Computed values

Compound	Symmetry	Case	Method	Remark	Volume [Å³/atom]	experiment
UPd2Si2	I4/mmm	+3.6% biaxial strain in the (001) plane	PBEsol	-	16.9	unstrained UPd2Si2 (I4/mmm): volume = 17.67 Å³/atom (diffraction)
In3Ga4SbAs6	Cm	-	PBEsol	-	25.8	-
ilmenite-type LN	-	-	SevenNet-0 (machine-learned potential)	-	11.7	volume = 11.26 Å³/atom (diffraction)
RaSrCaFeO6	F-43m	-	PBEsol+U	-	13.6	-
Ce1 Cu2 Pb2	#139	-	HSE06	-	23.2	-
B3 In1 N3 P1	#38	at 4 GPa	GFN1-xTB (tight binding)	doubtful: it relaxed to a cell whose proportions differ from the given one's by over 8%	13.8	-
Ba2CuO2Cl2	I4/mmm	-	r2SCAN+rVV10	-	19.6	-
Bi1 Mn2 Na3 O6	#5	-	SevenNet-0 (machine-learned potential)	-	12.7	-
inverse perovskite Sr3GeO	#62	[010] axis strained uniaxially by +1.2%	r²SCAN	-	26.1	unstrained Sr3GeO (Pnma): volume = 25.73 Å³/atom (diffraction)
Cr3 Re4	#139	-	PBEsol	-	13.2	-
Al12 Cu1 Pt1	#148	-	PBEsol	-	15.5	-
manganous pyrophosphate	#14	-	PBEsol	-	11.3	Mn2P2O7 (C2/m): volume = 11.45 Å³/atom (diffraction)
CaNiN	P4/mmm	-1.6% uniaxial strain along [001]	MACE-MPA-0 (machine-learned potential)	-	14.7	unstrained CaNiN (P42/mmc): volume = 14.98 Å³/atom (diffraction)
VNi2Si	P21/m	at 20 GPa	MS2	-	10.5	-
Al1 Co1 Pt1 Ti1	#119	-	SevenNet-0 (machine-learned potential)	-	13.8	-
Cd1 In5 Pd2	#38	at 2 GPa	PET-OMAD-S (machine-learned potential)	-	20.1	-
Al1 As6 In6 P1	#160	under biaxial strain of -1% in the (0001) plane	PBEsol	-	26.6	-
Al3 Ga3 In2 N8	#156	-	HSE06	-	12.0	-
Co1 Ge4 Ni2 Pd1	#6	-	PBEsol	-	13.7	-
C2 Eu1 Ru1	#63	-	PBE+U	-	15.4	-
Hg3 Mg2 S6 Zn1	#156	at 2 GPa	MACE-MPA-0+D3(BJ) (machine-learned potential)	-	22.9	-
Mg4 Se1 Te4 Zn1	#8	under biaxial strain of +0.75% in the (001) plane	r²SCAN	-	31.3	-
Au1 Hf1 Ir1	#63	-	HISS	-	17.6	-
CsNaPo	P4/nmm	-	PET-MAD-S 1.6 (machine-learned potential)	-	42.5	-
Al4 La2 Mg1 Zn3	#115	-	PET-OMAD-S (machine-learned potential)	-	20.2	-
Eu1 Ge3 Ni1	#107	-	PBEsol	-	17.9	-
h-BN	P63/mmc	-4.5% biaxial strain in the (0001) plane	r2SCAN+rVV10	-	8.0	unstrained BN (P63/mmc): volume = 9.04 Å³/atom (diffraction)
Au1 Ga1 Te2	#122	-	PET-OMAD-S+D3(BJ) (machine-learned potential)	-	28.6	-
Au1 B1 Ge1 S4	#82	-	PBEsol	-	19.1	-
Al1 Co4 Ga1 La4	#5	-	HSEsol	-	19.5	-
C10H4Cl2N2S	#2	at 3 GPa	HSE06+D3	-	11.1	C10H4Cl2N2S (P-1) at ambient pressure: volume = 13.25 Å³/atom (299 K, diffraction)
Ag2 Mg1 O4 Si1	#82	at 8 GPa	HSE06	-	12.2	-